{"formula": "LiAgPbBr4", "sg": "Imma", "xc": "r2SCAN+rVV10", "volume [Å³/atom]": 29.2}
{"formula": "Ga1 P1 Zr3", "sg": "Cmcm", "xc": "DFT (r2SCAN)", "volume [Å³/atom]": 20.2}
{"formula": "Ge2 Pd3 Y1", "sg": "P6_3/mmc", "xc": "DFT (r2SCAN)", "volume [Å³/atom]": 17.4}
{"formula": "BaBe2(AsO4)2", "sg": "P-3m1", "xc": "DFT (r2SCAN)", "volume [Å³/atom]": 14.0}
{"formula": "Br9 Nb2 S4 Tl5", "sg": "Immm", "xc": "r2SCAN+rVV10", "volume [Å³/atom]": 28.6}
{"formula": "LaCuZn2Al", "sg": "Imm2", "xc": "DFT (r2SCAN)", "volume [Å³/atom]": 19.1}
{"formula": "I1 K4 P21", "sg": "Cmcm", "xc": "r2SCAN+rVV10", "volume [Å³/atom]": 26.1, "observed": "volume = 26.26 Å³/atom (diffraction)"}
{"formula": "K3LiPd2O6", "sg": "C2/m", "xc": "DFT (r2SCAN)", "volume [Å³/atom]": 12.5}
{"formula": "HfAsSe", "sg": "Immm", "xc": "DFT (r2SCAN)", "volume [Å³/atom]": 20.2}
{"formula": "Gd1 Rb1 S1 Se1", "sg": "R3m", "xc": "r2SCAN+rVV10", "volume [Å³/atom]": 29.1}
{"formula": "La2Mn2Ge2C", "sg": "C2/m", "xc": "DFT (r2SCAN)", "volume [Å³/atom]": 19.6}
{"formula": "Ir1 Ni1 Sb6", "sg": "C2/m", "xc": "r2SCAN+rVV10", "volume [Å³/atom]": 24.6}
{"formula": "KMnTe2", "sg": "I-4m2", "xc": "r2SCAN+rVV10", "volume [Å³/atom]": 32.7}
{"formula": "Cs1 Mg1 Sc1 Te3", "sg": "Cmcm", "xc": "r2SCAN+rVV10", "volume [Å³/atom]": 34.9}
{"formula": "Bi2 S4 Zn1", "sg": "Fd-3m", "xc": "r2SCAN+rVV10", "volume [Å³/atom]": 24.7}
{"formula": "Ag2 F5 H2", "sg": "C2/m", "xc": "DFT (r2SCAN)", "volume [Å³/atom]": 13.3}
{"formula": "S3 Y4", "sg": "R-3m", "xc": "r2SCAN+rVV10", "volume [Å³/atom]": 23.0}
{"formula": "As3 Ni4 Rb1", "sg": "P4/mmm", "xc": "DFT (r2SCAN)", "volume [Å³/atom]": 18.1}
{"formula": "Ir2 La1 Si4", "sg": "Pnma", "xc": "DFT (r2SCAN)", "volume [Å³/atom]": 16.6}
{"formula": "Ba2 P1 Pd6 Zn1", "sg": "R-3m", "xc": "DFT (r2SCAN)", "volume [Å³/atom]": 21.1}
{"formula": "Y3Pt2Ge4", "sg": "C2/m", "xc": "DFT (r2SCAN)", "volume [Å³/atom]": 20.7}
{"formula": "calcium stannate", "sg": "I4/mcm", "xc": "DFT (r2SCAN)", "volume [Å³/atom]": 12.5, "observed": "CaSnO3 (Pm-3m): volume = 10.97 Å³/atom (diffraction)"}
{"formula": "Pt2 Sc1 Zn2", "sg": "P2_1/m", "xc": "DFT (r2SCAN)", "volume [Å³/atom]": 15.5}
{"formula": "Br8 Hg3 K2", "sg": "C2/m", "xc": "r2SCAN+rVV10", "volume [Å³/atom]": 34.6}